Simulation summary

DFT-PBEsol run on ScAlO3 in R3c, at 7.5 GPa finished: atomic volume = 9 A^3/atom; vs expt.: ScAlO3 (Pnma) at ambient pressure: volume 9.30 Å³/atom (diffraction)
r²SCAN+D4 run on demicheleite-(Br) (BiSBr) finished: atomic volume = 28 A^3/atom; vs expt.: volume 26.00 Å³/atom (diffraction)
DFT-PBE run on CoNi2Si6 in Immm finished: atomic volume = 13 A^3/atom
DFT-PBEsol run on SrAl4O7 in C2/c, -2.4% uniaxial strain along [100] finished: unit cell dimension a = 12.78 Å, b-axis length = 9.105 Å, unit-cell parameter c = 5.568 Å, theoretical density = 3.278 g/cm3, average nearest-neighbor distance = 1.811 Å, smallest first-neighbour distance of oxygen = 1.731 Å; vs expt.: SrAl4O7 (C2/c): a = 13.039, b = 9.011, c = 5.536 Å (crystal structure refinement, on the paper's own axes); SrAl4O7 (β, orthorhombic, Cmme): density 4.84 g/cm³ (single crystal, X-ray density, phase prepared at high pressure)
DFT-PBEsol run on ordered EuS0.5Te0.5 in P4/mmm, -1% uniaxial strain along [001] (remark: doubtful) finished: density of states within about 0.2 eV of the Fermi energy = 0.069 states/eV per atom, electron spin polarization in an energy window around E_F = 97.50 %
DFT-r2SCAN run on B2AlSb3 in Imm2 finished: calculated electronic band gap = 0.4 eV
GFN1-xTB (tight binding) run on zinc-blende AlAs in F-43m, -1.5% biaxial strain in the (110) plane finished: strain-induced change in total energy = 3.671 meV per atom, average in-plane stress (σ_xx + σ_yy)/2 (tensile > 0) = -1.774 GPa
PET-OMat-S (machine-learned potential) run on ordered Ta0.5Nb0.5MoCo6 in P-6m2 finished: formation energy per atom = -0.1 eV per atom
PET-OMat-S (machine-learned potential) run on MnCoNi6 in P4/mmm finished: G_H = 91.13 GPa, VRH-averaged elastic modulus E = 234.1 GPa, C11 = 253.1 GPa, C12 = 144.7 GPa, C13 = 145.2 GPa, C33 = 251.9 GPa
PET-MAD-S 1.6+D3(BJ) (machine-learned potential) run on Ga2AlP3 in P63mc finished: energy relative to the P3m1 ordering with 33% unlike pairs = 0.125 meV per atom
PET-MAD-S 1.6 (machine-learned potential) run on ordered Mg0.4Zn0.6S0.2Te0.8 in Cm (remark: without LO-TO splitting) finished: highest optical phonon frequency at Γ = 307 cm⁻¹
DFT-r2SCAN run on ordered Mg0.5Cd0.5S0.25Se0.25Te0.5 in Pmm2 finished: average electron effective mass = 0.18 mₑ
DFT-r2SCAN run on ordered Ca0.5Sr0.5SnO3 in P4/mmm finished: G_H = 96.79 GPa, VRH-averaged elastic modulus E = 243.8 GPa, C11 = 328.9 GPa, C12 = 90.51 GPa, C13 = 88.14 GPa
DFT-PBEsol run on CoNiSi2 in Pmm2, -1.5% uniaxial strain along [001] finished: atomic volume = 11 A^3/atom
DFT-HSE06 run on Ba2TiSnO6 in Fm-3m finished: calculated electronic band gap = 4.2 eV
SevenNet-0 (machine-learned potential) run on FeNi2 in Cmcm finished: formation energy per atom = -0.1 eV per atom
LAK run on GeSb2Se4 in R3m finished: average electron effective mass = 0.26 mₑ
MACE-MPA-0 (machine-learned potential) run on rock-salt CdS in Fm-3m, +4.5% biaxial strain in the (001) plane (remark: without LO-TO splitting) finished: highest optical phonon frequency at Γ = 200 cm⁻¹; vs expt.: CdS (F-43m): highest zone-centre phonon 246 cm⁻¹ (film, 4.1 nm, 100 K, in situ resonant Raman)
MEAM (force field) run on hcp Co in P63/mmc, +1.6% biaxial strain in the (0001) plane finished: min. optical phonon freq. at Γ (imag. as negative) = 160.6 cm⁻¹
DFT-PBE run on Si2GeO6 in C2, +0.75% uniaxial strain along [100] finished: average electron effective mass = 0.54 mₑ
DFT-PBE run on ZrCrMnOs in I-4m2, on the lattice of ZrMoMnOs finished: average nearest-neighbor distance = 2.733 Å, avg. NN distance at the Cr site (8 neighbors) = 2.733 Å
DFT-PBE run on Mg3ZnO4 in Cmmm finished: formation energy per atom = -2.2 eV per atom
DFT-PBEsol run on Nb3WO8 in Immm, -1.5% uniaxial strain along [010], other dimensions held finished: average nearest-neighbor distance = 1.986 Å, smallest first-neighbour distance of niobium = 1.969 Å, maximum distance from Nb to its first-shell neighbors = 2.074 Å
PET-OMAD-S (machine-learned potential) run on GaAl2Sb3 in Cm finished: formation energy per atom = -0.1 eV per atom